Calculated properties

With GGA-PBE, we obtain for CoPt3Ge2Si2 (space group Pm) a D(E) averaged from about 0.2 eV below to about 0.2 eV above EF of 0.291 states/eV per atom.
Calculations on NiAs-type NiSe with LAK yield a D(E) averaged from about 0.2 eV below to about 0.2 eV above EF of 0.689 states/eV per atom and a ⟨vF⟩ of 3.748 10⁵ m/s.
With LDA (VWN), we obtain for PbGe2SnTe5 (space group P3m1) (remark: doubtful) a D(E) averaged from about 0.2 eV below to about 0.2 eV above EF of 0.509 states/eV per atom.
Calculations on TiTaRu2 (space group P4/mmm) with PBE+SOC yield a D(E) averaged from about 0.2 eV below to about 0.2 eV above EF of 0.768 states/eV per atom and a ⟨vF⟩ of 3.417 10⁵ m/s.
With r2SCAN meta-GGA, we obtain for Al5Ag2Ni (space group Pmm2) (under biaxial strain of +2.4% in the (001) plane) a D(E) averaged from about 0.2 eV below to about 0.2 eV above EF of 0.286 states/eV per atom.
With GGA-PBEsol, we obtain for Al4Co (space group I4/m) a D(E) averaged from about 0.2 eV below to about 0.2 eV above EF of 0.467 states/eV per atom.
With r2SCAN meta-GGA, we obtain for Cu4Pt (space group R-3m) (ε_biax = +1.5% in the (0001) plane, all other strains zero) a D(E) averaged from about 0.2 eV below to about 0.2 eV above EF of 0.332 states/eV per atom, a strain energy of 7.148 meV per atom and an average in-plane normal stress (+ tensile, − compressive) of 6.158 GPa.
With GGA-PBEsol, we obtain for HfTaTi2Si4 (space group Pmmm) (ε_biax = +2% in the (001) plane, all other strains zero) a D(E) averaged from about 0.2 eV below to about 0.2 eV above EF of 0.577 states/eV per atom, a strain energy of 10.67 meV per atom and an average in-plane normal stress (+ tensile, − compressive) of 5.470 GPa.
With GGA-PBE, we obtain for TaRuRhCo (space group Pmmm) (-3% uniaxial strain along [010]) a D(E) averaged from about 0.2 eV below to about 0.2 eV above EF of 0.860 states/eV per atom and a ⟨vF⟩ of 3.978 10⁵ m/s.
With GGA-PBEsol, we obtain for NiCoSi (space group F-43m) a D(E) averaged from about 0.2 eV below to about 0.2 eV above EF of 1.465 states/eV per atom, a ⟨vF⟩ of 2.064 10⁵ m/s, an electron spin polarization in an energy window around EF of -59.50 % and a maximum local spin moment of 0.987 μB.
With GGA-PBE, we obtain for NbSi (space group Cmmm) a D(E) averaged from about 0.2 eV below to about 0.2 eV above EF of 0.523 states/eV per atom, a ⟨vF⟩ of 7.154 10⁵ m/s, a GH of 75.91 GPa, an isotropic Young's modulus in the Voigt–Reuss–Hill (VRH) scheme of 197.5 GPa, a Voigt-Reuss-Hill Poisson ratio ν_VRH of 0.301 and a longitudinal wave speed cL in a polycrystal of 6.487 km s⁻¹.
With LDA (VWN), we obtain for CuCdPdSr (space group F-43m) a D(E) averaged from about 0.2 eV below to about 0.2 eV above EF of 0.378 states/eV per atom and a ⟨vF⟩ of 8.460 10⁵ m/s.
Calculations on B2 ZrPd (space group Pm-3m) with r2SCAN meta-GGA yield a D(E) averaged from about 0.2 eV below to about 0.2 eV above EF of 1.085 states/eV per atom and a ⟨vF⟩ of 5.100 10⁵ m/s.
Calculations on CeRu2Si2 (space group I4/mmm) with GGA-PBE (remark: doubtful) yield a D(E) averaged from about 0.2 eV below to about 0.2 eV above EF of 1.055 states/eV per atom.
Calculations on Co4TiAl3 (space group Im-3m) with GGA-PBE yield a D(E) averaged from about 0.2 eV below to about 0.2 eV above EF of 0.518 states/eV per atom, an electron spin polarization in an energy window around EF of 52.42 % and a maximum local spin moment of 0.281 μB.
Calculations on TiW2N3 (space group P-6m2) with GGA-PBEsol yield a D(E) averaged from about 0.2 eV below to about 0.2 eV above EF of 0.366 states/eV per atom.
With GGA-PBE, we obtain for Ga2AsSb (space group R3m) (+3% uniaxial strain along [0001]) a D(E) averaged from about 0.2 eV below to about 0.2 eV above EF of 0.028 states/eV per atom.
With AM05, we obtain for GaV2N MAX phase (uniaxial [0001] strain of +1%) a D(E) averaged from about 0.2 eV below to about 0.2 eV above EF of 0.787 states/eV per atom.
With GGA-PBE, we obtain for GaLaTe2H2 (space group Pmm2) (at the lattice parameters of YGaTe2H2) a D(E) averaged from about 0.2 eV below to about 0.2 eV above EF of 0.200 states/eV per atom.
With r2SCAN meta-GGA, we obtain for Nb4AsP3 (space group C2) (+0.75% biaxial strain in the (010) plane) (remark: doubtful) a D(E) averaged from about 0.2 eV below to about 0.2 eV above EF of 0.102 states/eV per atom.
With LAK, we obtain for VN (space group P63/mmc) a D(E) averaged from about 0.2 eV below to about 0.2 eV above EF of 0.301 states/eV per atom, a ⟨vF⟩ of 2.680 10⁵ m/s and an E − E_rocksalt of -100.8 meV per atom.
With DFT-LDA, we obtain for MoTa2GeSi5 (space group Cm) a D(E) averaged from about 0.2 eV below to about 0.2 eV above EF of 0.240 states/eV per atom.
Calculations on SnInAg6 (space group P4/mmm) with GGA-PBEsol yield a D(E) averaged from about 0.2 eV below to about 0.2 eV above EF of 0.308 states/eV per atom.
Calculations on C15 CaAl2 (space group Fd-3m) (+3% biaxial strain in the (001) plane, other dimensions held) with WC yield a D(E) averaged from about 0.2 eV below to about 0.2 eV above EF of 0.470 states/eV per atom.
Calculations on AlB2 (space group P6/mmm) with vdW-DF-C09 yield a D(E) averaged from about 0.2 eV below to about 0.2 eV above EF of 0.124 states/eV per atom.
With r2SCAN+D3(BJ), we obtain for GaAuSSe (space group Cm) (under biaxial strain of +1% in the (001) plane) (remark: doubtful) a D(E) averaged from about 0.2 eV below to about 0.2 eV above EF of 0.091 states/eV per atom.
Calculations on Ga2Pt (space group P4/mmm) with GGA-PBEsol yield a D(E) averaged from about 0.2 eV below to about 0.2 eV above EF of 0.504 states/eV per atom and a ⟨vF⟩ of 7.087 10⁵ m/s.
Calculations on Sn2Co3Mn3 (space group P4mm) with GGA-PBE (remark: not the ground state) yield a D(E) averaged from about 0.2 eV below to about 0.2 eV above EF of 1.080 states/eV per atom, an electron spin polarization in an energy window around EF of -30.18 % and a maximum local spin moment of 2.506 μB.
With WC, we obtain for ZrHf2CN2 (space group I4/mmm) (under biaxial strain of -1.6% in the (001) plane) a D(E) averaged from about 0.2 eV below to about 0.2 eV above EF of 0.237 states/eV per atom.
Calculations on Al2YTiO6 (space group P4/mmm) with r2SCAN meta-GGA yield a D(E) averaged from about 0.2 eV below to about 0.2 eV above EF of 0.132 states/eV per atom, an electron spin polarization in an energy window around EF of 100 % and a maximum local spin moment of 1.068 μB.
Calculations on GaHg (space group Aem2) with r2SCAN+D3(BJ) (remark: doubtful) yield a D(E) averaged from about 0.2 eV below to about 0.2 eV above EF of 0.311 states/eV per atom.
With r2SCAN meta-GGA, we obtain for hcp Co (space group P63/mmc) (at 10 GPa) a D(E) averaged from about 0.2 eV below to about 0.2 eV above EF of 0.694 states/eV per atom, an electron spin polarization in an energy window around EF of -67.87 % and a maximum local spin moment of 1.849 μB. Measurements on Co (P63/mmc) at ambient pressure find an ordered moment of 1.71 μB (powder, for Co).